We ran PET-OMat-S (machine-learned potential) on tetragonal V5W2 (I4/mmm) and found that its G_VRH is 30.63 GPa, its Hill Young's modulus EH is 87.47 GPa, its elastic constant C11 is 302.2 GPa, its elastic constant C12 is 149.2 GPa, its elastic constant C13 is 154.4 GPa and its elastic constant C33 is 294.1 GPa.

We ran PBEsol on tetragonal Na2SrCdSb2 (P-4m2) and found that its G_VRH is 10.41 GPa, its Hill Young's modulus EH is 27.21 GPa, its elastic constant C11 is 44.80 GPa, its elastic constant C12 is 11.07 GPa and its elastic constant C13 is 13.55 GPa.

We ran MACE-MPA-0 (machine-learned potential) on monoclinic Ru2Pt2Ni5 (C2/m) and found that its G_VRH is 91.36 GPa, its Hill Young's modulus EH is 241.2 GPa, its Poisson's ratio (Hill) is 0.320, its aggregate compressional wave velocity VP is 5.198 km s⁻¹, its polycrystalline transverse sound velocity is 2.675 km s⁻¹ and its ΘD (elastic) is 381.2 K.

When tetragonal CaVIrGe2 (I-4m2) is calculated with SevenNet-l3i5 (machine-learned potential), the G_VRH is 32.55 GPa, the Hill Young's modulus EH is 86.92 GPa, the elastic constant C11 is 120.0 GPa, the elastic constant C12 is 68.89 GPa, the elastic constant C13 is 70.16 GPa and the elastic constant C33 is 134.3 GPa.

When BaZrSn2O7 (C2) is calculated with SevenNet-0 (machine-learned potential), the G_VRH is 24.39 GPa, the Hill Young's modulus EH is 65.54 GPa, the Poisson's ratio (Hill) is 0.344, the aggregate compressional wave velocity VP is 4.467 km s⁻¹, the polycrystalline transverse sound velocity is 2.179 km s⁻¹ and the ΘD (elastic) is 283.5 K.

When orthorhombic ScRh4Ga3 (Pmmm) is calculated with PET-OMat-S (machine-learned potential), the G_VRH is 59.64 GPa, the Hill Young's modulus EH is 159.8 GPa, the Poisson's ratio (Hill) is 0.340, the aggregate compressional wave velocity VP is 5.099 km s⁻¹, the polycrystalline transverse sound velocity is 2.510 km s⁻¹ and the ΘD (elastic) is 343.3 K.

When rhombohedral HfAl4C5 (R-3m) is calculated with SevenNet-l3i5 (machine-learned potential), the G_VRH is 77.67 GPa, the Hill Young's modulus EH is 204.1 GPa, the elastic constant C11 is 279.5 GPa, the elastic constant C12 is 90.01 GPa, the elastic constant C13 is 157.1 GPa and the elastic constant C33 is 293.9 GPa.

When tetragonal FeCo4Al5 (P4/mmm) is calculated with PET-OMat-S (machine-learned potential), the G_VRH is 107.4 GPa, the Hill Young's modulus EH is 267.6 GPa, the elastic constant C11 is 268.9 GPa, the elastic constant C12 is 135.1 GPa, the elastic constant C13 is 122.4 GPa and the elastic constant C33 is 280.8 GPa.

When Fe5Ni6Ge (Immm) is calculated with PET-OMat-S (machine-learned potential), the G_VRH is 77.75 GPa, the Hill Young's modulus EH is 200.9 GPa, the Poisson's ratio (Hill) is 0.292, the aggregate compressional wave velocity VP is 5.554 km s⁻¹, the polycrystalline transverse sound velocity is 3.010 km s⁻¹ and the ΘD (elastic) is 444.9 K.

We ran PBEsol on trigonal SrCd2P2 (P-3m1) and found that its G_VRH is 36.95 GPa, its Hill Young's modulus EH is 92.14 GPa, its elastic constant C11 is 122.1 GPa, its elastic constant C12 is 38.46 GPa and its elastic constant C13 is 33.17 GPa.

We ran MACE-MPA-0 (machine-learned potential) on HfNb6P4 (P-6m2) (remark: doubtful: the cell is unstable against strain in DFT) and found that its G_VRH is 76.48 GPa, its Hill Young's modulus EH is 205.8 GPa, its elastic constant C11 is 305.2 GPa, its elastic constant C12 is 182.3 GPa, its elastic constant C13 is 168.5 GPa and its elastic constant C33 is 346.3 GPa.

We ran PET-OMAD-S (machine-learned potential) on rhombohedral InGa5BSb7 (R3m) and found that its G_VRH is 25.36 GPa, its Hill Young's modulus EH is 65.24 GPa, its elastic constant C11 is 85.46 GPa, its elastic constant C12 is 32.28 GPa, its elastic constant C13 is 29.55 GPa and its elastic constant C33 is 105.3 GPa.

When TaPt2Ni (I4/mmm) is calculated with MACE-MPA-0 (machine-learned potential), the G_VRH is 110.8 GPa, the Hill Young's modulus EH is 293.1 GPa, the energy relative to the Pmmn phase is 11.85 meV per atom, the Poisson's ratio (Hill) is 0.322, the aggregate compressional wave velocity VP is 4.899 km s⁻¹ and the polycrystalline transverse sound velocity is 2.508 km s⁻¹.

We ran PBEsol on trigonal RbCrS2O8 (P-3) and found that its G_VRH is 25.26 GPa, its Hill Young's modulus EH is 58.88 GPa, its elastic constant C11 is 85.16 GPa, its elastic constant C12 is 7.55 GPa, its elastic constant C13 is 16.71 GPa and its elastic constant C33 is 32.46 GPa.

We ran PET-MAD-S 1.6 (machine-learned potential) on cubic SrMoO3 (Pm-3m) and found that its G_VRH is 77.20 GPa, its Hill Young's modulus EH is 201.6 GPa, its elastic constant C11 is 311.3 GPa, its elastic constant C12 is 103.2 GPa, its elastic constant C44 is 63.11 GPa and its Poisson's ratio (Hill) is 0.305. In experiments on it, the shear modulus is 70 GPa (cubic perovskite).

When Rb2KAg3Sb2 (R-3m) is calculated with PET-OMat-S (machine-learned potential), the G_VRH is 4.58 GPa, the Hill Young's modulus EH is 12.57 GPa, the elastic constant C11 is 25.63 GPa, the elastic constant C12 is 8.63 GPa, the elastic constant C13 is 12.29 GPa and the elastic constant C33 is 32.23 GPa.

When rhombohedral CaInI3 (R3m) is calculated with r2SCAN, the G_VRH is 6.92 GPa, the Hill Young's modulus EH is 17.83 GPa, the elastic constant C11 is 23.77 GPa, the elastic constant C12 is 9.15 GPa and the elastic constant C13 is 10.21 GPa.

When Ca5Au4Mg (P4/mmm) is calculated with SevenNet-0 (machine-learned potential), the G_VRH is 14.81 GPa, the Hill Young's modulus EH is 39.48 GPa, the elastic constant C11 is 61.53 GPa, the elastic constant C12 is 33.90 GPa, the elastic constant C13 is 31.34 GPa and the elastic constant C33 is 44.76 GPa.

When FePtNi3 (Cmcm) is calculated with EAM (force field), the G_VRH is 59.36 GPa, the Hill Young's modulus EH is 160.4 GPa, the Poisson's ratio (Hill) is 0.351, the aggregate compressional wave velocity VP is 4.580 km s⁻¹, the polycrystalline transverse sound velocity is 2.196 km s⁻¹ and the ΘD (elastic) is 325.5 K.

We ran SevenNet-0 (machine-learned potential) on monoclinic Ba3HfZr2Sb6 (C2/m) and found that its G_VRH is 15.56 GPa, its Hill Young's modulus EH is 42.26 GPa, its Poisson's ratio (Hill) is 0.358, its aggregate compressional wave velocity VP is 3.355 km s⁻¹, its polycrystalline transverse sound velocity is 1.576 km s⁻¹ and its ΘD (elastic) is 164.3 K.

When trigonal Ba2SrZr2TiO9 (P-3m1) is calculated with SevenNet-0 (machine-learned potential), the G_VRH is 87.88 GPa, the Hill Young's modulus EH is 221.9 GPa, the elastic constant C11 is 272.2 GPa, the elastic constant C12 is 97.16 GPa, the elastic constant C13 is 99.60 GPa and the elastic constant C33 is 263.5 GPa.

When zinc-blende gallium(III) nitride (F-43m) is calculated with SevenNet-0 (machine-learned potential), the G_VRH is 85.05 GPa, the Hill Young's modulus EH is 221.0 GPa, the elastic constant C11 is 248.1 GPa, the elastic constant C12 is 151.1 GPa, the elastic constant C44 is 123.8 GPa and the Poisson's ratio (Hill) is 0.299. Measurements on it find a C11 of 285 GPa (4.7 K, picosecond acoustics). Measurements on GaN (F-43m) find a Young's modulus of 293 GPa (film, Berkovich nanoindentation), a C12 of 149 GPa (film, 515 nm, 295 K, surface Brillouin scattering) and a C44 of 157.7 GPa (film, 515 nm, 295 K, surface Brillouin scattering). Measurements on GaN (P63mc) find a shear modulus of 118 GPa and a Poisson's ratio of 0.18 (single crystal, 298 K).

We ran PET-OMat-S (machine-learned potential) on hexagonal Sc2Co3In (P6_3/mmc) (remark: doubtful: it relaxed to a cell whose proportions differ from the given one's by over 8%) and found that its G_VRH is 28.86 GPa, its Hill Young's modulus EH is 79.79 GPa, its elastic constant C11 is 173.9 GPa, its elastic constant C12 is 70.60 GPa, its elastic constant C13 is 86.96 GPa and its elastic constant C33 is 182.7 GPa.

We ran PBEsol on monoclinic Ag2CdSnSTe3 (Cm) (Cm ordered phase, 50% dissimilar pairs) and found that its G_VRH is 13.65 GPa, its Hill Young's modulus EH is 37.34 GPa, its highest Γ-point phonon frequency of the simulation cell is 313.6 cm⁻¹, its energy relative to the Cm ordering with 67% unlike pairs is 0.983 meV per atom, its Poisson's ratio (Hill) is 0.368 and its aggregate compressional wave velocity VP is 3.325 km s⁻¹.